{"formula": "4H(b)-TaSe2", "case": "P at the Se position (site 1 of 2), on 1 of 24 sublattice sites", "xc": "BEEF-vdW", "density of states within about 0.4 eV of the Fermi energy [states/eV per atom]": 0.550}
{"formula": "Heusler MgPd2Sb(110) surface", "case": "film thickness 9.1 Å", "xc": "r²SCAN", "mean distance to the closest neighbouring atom [angstrom]": 2.711, "distance between the top and bottom atomic planes of the slab [angstrom]": 7.251, "shortest interatomic distance d_min [angstrom]": 2.646}
{"formula": "Mo2STe3", "case": "sheet", "xc": "r²SCAN+D3(BJ)-ATM", "remark": "doubtful", "electron affinity [eV]": 4.21}
{"formula": "Ti3Ni3Ge2Si", "sg": "P-62m", "case": "(10-10) surface, 10.7 Å film", "xc": "BEEF-vdW", "work function Φ [eV]": 3.92}
{"formula": "orthorhombic ScRhGe", "sg": "Pnma", "xc": "r²SCAN", "a-axis lattice constant [angstrom]": 6.544, "b-axis lattice constant [angstrom]": 4.126, "c-axis length [angstrom]": 7.394, "measured": "a = 6.497, b = 4.112, c = 7.385 Å (powder XRD, on the paper's own axes)"}
{"formula": "hexagonal Zr3CN2", "sg": "P-6m2", "case": "neutral vacant Zr site (site 3 of 4), cell size N_atoms = 36", "xc": "HSE06", "density of states within about 0.4 eV of the Fermi energy [states/eV per atom]": 0.238}
{"formula": "tetragonal IrNiCu2(110) surface", "sg": "P4mm", "case": "film thickness 7.4 Å", "xc": "HSE12s", "density of states within about 0.2 eV of the Fermi energy [states/eV per atom]": 0.509}
{"formula": "orthorhombic Cu2HgSiS4", "sg": "Pmn21", "case": "Co at the Hg position, on 1 of 4 sublattice sites", "xc": "HSE06", "theoretical largest Eg near the Fermi energy [eV]": 1.898, "theoretical E_gap (HOMO-LUMO) [eV]": 1.898, "total magnetic moment per cell [μ_B]": 3, "largest single-site spin moment (m_max) [μ_B]": 2.593}